First-principles data

Compound  Symmetry  Theory  Remark  Result  lab value
Bi7O5F11  C2  AM05  -  unit-cell parameter a 13.494 angstrom; unit-cell parameter b 5.618 angstrom; c-axis length 9.203 angstrom; beta 95.78 °  a = 13.524, b = 5.529, c = 9.189 Å (293 K, powder X-ray diffraction, on the paper's own axes)
Cs3Nb2AsSe11  Cc  BLYP  -  unit-cell parameter a 16.297 angstrom; unit-cell parameter b 15.073 angstrom; c-axis length 10.853 angstrom; beta 96.25 °  -
Sr2SnSe5  P21212  rev-vdW-DF2  -  unit-cell parameter a 12.144 angstrom; unit-cell parameter b 16.544 angstrom; c-axis length 8.592 angstrom  a = 12.028, b = 16.541, c = 8.611 Å (293 K, diffraction, on the paper's own axes)
cubic silicon pyrophosphate  Pa-3  r2SCANh  -  unit-cell parameter a 7.645 angstrom  a = 7.475 Å (cubic)
RbSb  P2_12_12_1  rev-vdW-DF2  -  unit-cell parameter a 7.228 angstrom; unit-cell parameter b 7.302 angstrom; c-axis length 12.806 angstrom  a = 7.315, b = 7.197, c = 12.815 Å (on the paper's own axes)
TaPt3  P21/m  DFT (r2SCAN)  -  unit-cell parameter a 4.900 angstrom; unit-cell parameter b 5.574 angstrom; c-axis length 9.340 angstrom; beta 100.60 °  -
B2 ScCu  Pm-3m  DFT (r2SCAN)  -  unit-cell parameter a 3.237 angstrom  a = 3.256 Å (diffraction)
HgCl2 (mercuric chloride)  Pnma  HSEsol  -  unit-cell parameter a 12.876 angstrom; unit-cell parameter b 5.967 angstrom; c-axis length 4.318 angstrom  a = 12.735, b = 5.963, c = 4.325 Å (diffraction, on the paper's own axes)
Ni2B (dinickel boride)  I4/mcm  HSE06+D3  -  unit-cell parameter a 4.847 angstrom; c-axis length 4.192 angstrom  a = 4.991, c = 4.247 Å (C16)
Ba9SrTi10O30  P4  HSEsol  -  unit-cell parameter a 8.776 angstrom; c-axis length 8.021 angstrom  -
kagome-staircase nickel orthovanadate  -  DFT (r2SCAN)  -  unit-cell parameter a 5.880 angstrom; c-axis length 8.203 angstrom  a = 5.933, b = 11.385, c = 8.239 Å (diffraction, on the paper's own axes)
Pb7O4(BO3)Br3  C2/c  DFT-PBEsol  -  unit-cell parameter a 16.144 angstrom; unit-cell parameter b 8.915 angstrom; c-axis length 21.277 angstrom; beta 97.06 °  -
DyNiSb  F-43m  DFT-PBEsol  -  unit-cell parameter a 6.255 angstrom  a = 6.298 Å (MgAgAs type (half-Heusler))
paraelectric rubidium dihydrogen phosphate  I-42d  DFT-PBE  -  unit-cell parameter a 7.717 angstrom; c-axis length 7.388 angstrom  a = 7.58, c = 7.28 Å (H2_2 (KH2PO4 type))
NiAs-type PtSn  -  DFT-PBEsol  -  unit-cell parameter a 4.123 angstrom; c-axis length 5.438 angstrom  a = 4.111, c = 5.446 Å (niggliite)
β-K2SO4-type thallium selenate  -  RPBE  it relaxed far from the starting structure  unit-cell parameter a 8.222 angstrom; unit-cell parameter b 6.137 angstrom; c-axis length 15.685 angstrom  a = 7.939, b = 6.084, c = 10.965 Å (diffraction, on the paper's own axes)
tetragonal Mn2Sb  P4/nmm  SCAN  -  unit-cell parameter a 4.108 angstrom; c-axis length 6.441 angstrom  a = 4.077, c = 6.545 Å (295 K, powder X-ray diffraction)
Ag  Fm-3m  PBE+D3  -  unit-cell parameter a 4.073 angstrom  a = 4.061 Å (fcc)
C14 YOs2  P63/mmc  r2SCAN+D3  -  unit-cell parameter a 5.254 angstrom; c-axis length 8.878 angstrom  a = 5.307, c = 8.786 Å (MgZn2 type (C14))
calcite (calcium carbonate)  -  BLYP  -  unit-cell parameter a 5.076 angstrom; c-axis length 17.415 angstrom  a = 4.99, c = 17.064 Å (calcite I, 300 K, hexagonal setting, energy-dispersive powder XRD)
wurtzite-stannite Li2CdGeS4  -  DFT-PBEsol  -  unit-cell parameter a 7.710 angstrom; unit-cell parameter b 6.821 angstrom; c-axis length 6.362 angstrom  a = 7.737, b = 6.85, c = 6.369 Å (single crystal, 295 K, single-crystal X-ray diffraction, on the paper's own axes)
Pd2ZrGa  Fm-3m  PBE0  -  unit-cell parameter a 6.409 angstrom  a = 6.375 Å (polycrystal, powder XRD)
olivine-type cadmium orthogermanate  Pnma  B3LYP  -  unit-cell parameter a 11.361 angstrom; unit-cell parameter b 6.668 angstrom; c-axis length 5.264 angstrom  a = 11.12, b = 6.57, c = 5.19 Å (diffraction, on the paper's own axes)
SrGa2S4  Fddd  BEEF-vdW  -  unit-cell parameter a 12.424 angstrom; unit-cell parameter b 20.861 angstrom; c-axis length 21.290 angstrom  a = 12.222, b = 20.501, c = 20.843 Å (orthorhombic layered, single crystal, 293 K, Fddd setting, single-crystal XRD, on the paper's own axes)